| crystal | experiment | theory | mean atomic volume [Å³/atom] |
|---|---|---|---|
| trigonal magnesium arsenide | Mg3As2 (Pn-3m): volume = 22.70 Å³/atom (diffraction) | r²SCAN | 21.2 |